Computed values

FeO (space group P6₃/mmc, no. 194) (uud state) was studied in HSE12 (remark: doubtful: the cells may be in different spin or electronic states, so their differences needn't come from the stated change), where its highest spin moment of any atom equals 3.646 μB. Experiment gives FeO (Fm-3m) an ordered moment of 4.03 μB (for Fe, for the composition Fe₀.₉₉O, at 8 K, by neutron diffraction, on a powder). Pb2MnWO6 (space group C2/m) was studied in r2SCAN, where its highest spin moment of any atom equals 4.493 μB.